[DFT (r2SCAN)] As8CoFe3 (P2/m): density = 7.48 g/cm³, energy above competing phases = 6 meV/atom, cohesive energy = 3.65 eV/atom, states at Fermi level = 0.12 per eV per atom
[r2SCAN+rVV10] Br2La5O5P3Zn3 (P4/nmm): net magnetic moment = 0.0 μB per atom
[hybrid DFT (HSE06)] Ag2HgS3SeSi (Cm): formation energy = -0.4 eV per atom
[DFT (r2SCAN)] AlAs4LiSi2 (Pmn21): density = 3.73 g/cm³, cohesive energy = 3.59 eV/atom
[LDA against the same mixture relaxed again] Hf2Lu2N (P-3m1), compare: mixture: energy in LDA above the mixture of its competing phases = 91 meV per atom
[DFT (r2SCAN)] BiNa2NbO6 (R3), neutral oxygen vacancy, O-rich: formation energy = 1.1 eV
[r2SCAN+rVV10] F4MoO2Zn (Pmn21): net magnetic moment = 0.0 μB per atom
[DFT (r2SCAN)] MgRhSn2 (P21/c): formation energy = -0.3 eV per atom
[DFT (r2SCAN)] BaHfSi3O9 (P63): net magnetic moment = 0.0 μB per atom
[DFT (r2SCAN)] Al5Er6MnO18 (P-1) (remark: 4f moments left out; the magnetic order is undecided): largest atomic moment = 3.23 μB, magnetisation = 0.15 T, lead of parallel spins over the best other order = 0.0 meV per magnetic atom
[PET-MAD, on structures that it relaxed and DFT didn't] Au20Co18Ge3(0001) surface (P-3) (remark: on the Au2Ge side of (0001), next to Au): barrier to splitting gaseous CH4 by a learned potential, which relaxed the structures = 1.85 eV, barrier to splitting adsorbed CH4 by a learned potential, which relaxed the structures = 1.97 eV, transition-state energy for splitting CH4 by a learned potential, which relaxed the structures = 1.85 eV, energy of CH4's fragments side by side by a learned potential, which relaxed the structures = 1.61 eV
[DFT (r2SCAN)] Pt3Al2Si4 (P-3m1): bulk modulus = 163 GPa
[DFT (r2SCAN)] ordered Ta0.5Nb0.5C(10-11) surface (P63/mmc): surface energy = 2.5 J/m²
[hybrid DFT (HSE06)] Ba2InAlO5 (P63/mmc): calculated least direct gap = 3.50 eV, density = 5.63 g/cm³, energy above competing phases = 15 meV/atom
[DFT (r2SCAN)] BaHf4N6(001) surface (P2/m) (remark: may be polar): surface energy = 1.9 J/m²
[r2SCAN+rVV10] AuF6Sb (P-1): volume = 15 Å³ per atom
[DFT (r2SCAN)] vanadium disilicide (Cmcm): bulk modulus = 161 GPa [observed: VSi2 (P6222): bulk modulus = 167.2 GPa (single crystal, Hill average of measured single-crystal elastic constants)]
[DFT (PBEsol)] Fe11SiY (P4/nmm): volume = 12 Å³ per atom
[a search for surface states (r2SCAN)] ordered Ga0.75Al0.25N (Amm2) (remark: a learned potential puts a cut that couldn't be used 1.03 J/m² lower): calculated reach of filled surface states into the gap = 0.12 eV, calculated reach of empty surface states into the gap = 0.39 eV
[DFT (r2SCAN)] AlO3Pm (R-3c): formation energy = -3.6 eV per atom
[DFT (r2SCAN)] N6OZr6 (R3m): volume = 12 Å³ per atom
[DFT (r2SCAN)] BiGa2LaO6(110) surface (Cmc21): ionization potential = 6.3 eV
[DFT (r2SCAN)] Ag2Al4BiCuO12 (Pmmm): density = 6.78 g/cm³, energy above competing phases = 46 meV/atom, cohesive energy = 4.93 eV/atom
[an independent-particle absorption spectrum (r2SCAN, shifted to HSE06's gap)] O25Ti12 (Cm), gap: HSE06, wavelength: 589, thickness: 500: calculated height of the onset of absorption above the band gap = 0.11 eV, refractive index at 589 nm = 2.30, birefringence at 589 nm = 0.080